{"formula": "NiAl6", "sg": "R-3m, #166", "case": "-3.6% biaxial strain in (0001), no Poisson relaxation", "xc": "SevenNet-l3i5 (machine-learned potential)", "strain energy per atom [meV/atom]": 28.52, "mean in-plane stress (negative in compression) [GPa]": -9.433}
{"formula": "MgFeF4", "sg": "Cmmm, #65", "case": "-0.75% strain applied along the [001] axis", "xc": "B3LYP", "net magnetization [μB/atom]": 0.7}
{"formula": "ordered In0.625Al0.375P0.875As0.125", "sg": "Cm, #8", "case": "+3% biaxial strain in (001), no Poisson relaxation", "xc": "vdW-DF-C09", "theoretical band gap Eg [eV]": 1.0}
{"formula": "ordered Ni3Ge0.5Si0.5", "sg": "P4/mmm, #123", "case": "biaxial ε∥ = -1.2%, (001) plane", "xc": "PET-OMat-S (machine-learned potential)", "strain energy per atom [meV/atom]": 3.114, "mean in-plane stress (negative in compression) [GPa]": -3.868}
{"formula": "ordered Cd0.2Mg0.8O", "sg": "I-4m2, #119", "case": "biaxial ε∥ = -2.4%, (001) plane", "xc": "SCAN", "volume per atom [A^3/atom]": 12}
{"formula": "ordered SnS0.25Se1.75", "sg": "Pm, #6", "xc": "PBE+D3(BJ)", "theoretical band gap Eg [eV]": 0.0}
{"formula": "Y2NiAlO6", "sg": "R-3", "case": "+2% biaxial strain in the (0001) plane", "xc": "PBEsol", "net magnetization [μB/atom]": 0.1}
{"formula": "ordered NaTa0.5Nb0.5O3", "sg": "R-3, #148", "xc": "LDA", "volume per atom [A^3/atom]": 12}
{"formula": "CsNdO2", "sg": "I41/amd, #141", "xc": "PBE", "remark": "doubtful: the run may have ended in a false, metastable or unconverged electronic or spin state", "DOS at the Fermi level [states/eV per atom]": 2.903, "spin polarisation of the electronic states near the Fermi level [%]": 100}
{"formula": "SiO2", "sg": "P6222", "xc": "WC", "volume per atom [A^3/atom]": 14, "experiment": "volume 13.23 Å³/atom (diffraction)"}
{"formula": "Hf3Zr2N5", "sg": "R-3m", "xc": "PET-OMat-S (machine-learned potential)", "bulk modulus B0 [GPa]": 246}
{"formula": "ordered Ge0.125Si0.875", "sg": "P-43m, #215", "case": "+2% uniaxial deformation along [111], cell otherwise fixed", "xc": "PBE", "remark": "without LO-TO splitting", "highest optical phonon frequency at Γ [cm-1]": 483}
{"formula": "HfTiTaN3", "sg": "P3m1, #156", "xc": "PBEsol", "DOS near EF (about ±0.2 eV) [states/eV per atom]": 0.388}
{"formula": "W2Re2Se7Te", "sg": "Pm", "xc": "r2SCAN+rVV10", "theoretical band gap Eg [eV]": 0.0}
{"formula": "InGa3S4", "sg": "P3m1", "xc": "LDA", "ΔHf [eV atom⁻¹]": -0.7}
{"formula": "MgScGaO4", "sg": "Imma", "xc": "MACE-MPA-0 (machine-learned potential)", "VRH shear modulus G [GPa]": 71.40, "Hill Young's modulus EH [GPa]": 185.7, "Voigt-Reuss-Hill Poisson ratio ν_VRH": 0.300, "polycrystalline longitudinal elastic wave velocity vl [km/s]": 7.741, "aggregate shear-wave velocity VS [km/s]": 4.135, "Debye temperature ΘD from the average sound velocity [K]": 608.7}
{"formula": "AgCu4NiSn2", "sg": "Amm2", "case": "-0.5% biaxial strain in the (100) plane", "xc": "PBE", "DOS near EF (about ±0.2 eV) [states/eV per atom]": 0.379}
{"formula": "Na2IrO3", "sg": "C2/m", "case": "+2.25% uniaxial strain along [100]", "xc": "PBE", "net magnetization [μB/atom]": 0.2}
{"formula": "Ni2MnIn", "sg": "Fm-3m, #225", "xc": "PET-OMat-S (machine-learned potential)", "volume per atom [A^3/atom]": 14, "experiment": "volume 14.01 Å³/atom (diffraction)"}
{"formula": "TiNb3Cu6Al2", "sg": "P-3m1, #164", "xc": "PET-OMat-S (machine-learned potential)", "ΔHf [eV atom⁻¹]": 0.0}
{"formula": "SnO2", "sg": "P42/nmc, #137", "xc": "PET-OMat-S (machine-learned potential)", "volume per atom [A^3/atom]": 12, "experiment": "SnO2 (P42/mnm): volume 11.91 Å³/atom (diffraction)"}
{"formula": "GeC", "sg": "R-3m", "case": "on the lattice of SiC", "xc": "PBE", "mean nearest-neighbour distance [Å]": 1.731, "mean bond length between the Ge site and its 3 nearest neighbours [Å]": 1.928}
{"formula": "Ga4Al3As7", "sg": "Cm, #8", "case": "Cm atomic arrangement with 48% mixed pairs", "xc": "HSE06@PBE", "theoretical minimum direct band gap [eV]": 1.812}
{"formula": "KSrCl3", "sg": "P4/mbm, #127", "xc": "HSE06@PBE", "theoretical band gap Eg [eV]": 6.0}
{"formula": "MnCoAlSi", "sg": "F-43m, #216", "xc": "PBE", "volume per atom [A^3/atom]": 11}
{"formula": "Bi2AsSb3Se4Te5", "case": "sheet, -1.2% uniaxial strain along a shortest lattice vector", "xc": "LDA", "in-plane transverse strain [%]": 0.290}
{"formula": "GaAl2Sb3", "sg": "P3m1", "xc": "PBEsol", "VRH shear modulus G [GPa]": 29.56, "Hill Young's modulus EH [GPa]": 74.83, "elastic stiffness coefficient c11 [GPa]": 97.87, "elastic stiffness coefficient c12 [GPa]": 33.74, "elastic stiffness coefficient c13 [GPa]": 28.05}
{"formula": "KMgLaH6", "sg": "P3m1, #156", "xc": "MACE-MPA-0 (machine-learned potential)", "remark": "without LO-TO splitting", "highest optical phonon frequency at Γ [cm-1]": 1253}
{"formula": "La2NClI2", "sg": "P-4m2, #115", "xc": "PBEsol", "theoretical minimum direct band gap [eV]": 1.401}
{"formula": "LaGa3B4O12", "sg": "R32, #155", "case": "lattice parameters set to LaSc3B4O12 values", "xc": "PBE", "mean nearest-neighbour distance [Å]": 1.552, "mean bond length between the Ga site and its 6 nearest neighbours [Å]": 2.099}
{"formula": "ordered Ga0.5Al0.5As", "sg": "P3m1, #156", "xc": "PET-MAD-S 1.6+D3(BJ) (machine-learned potential)", "elastic stiffness coefficient c44 [GPa]": 32.42, "Voigt-Reuss-Hill Poisson ratio ν_VRH": 0.258, "empirically predicted hardness HV [GPa]": 6.076, "polycrystalline longitudinal elastic wave velocity vl [km/s]": 5.215, "aggregate shear-wave velocity VS [km/s]": 2.977, "Debye temperature ΘD from the average sound velocity [K]": 348.7}
{"formula": "KRuHf2O6", "sg": "C2/m, #12", "xc": "PBE", "net magnetization [μB/atom]": 0.1}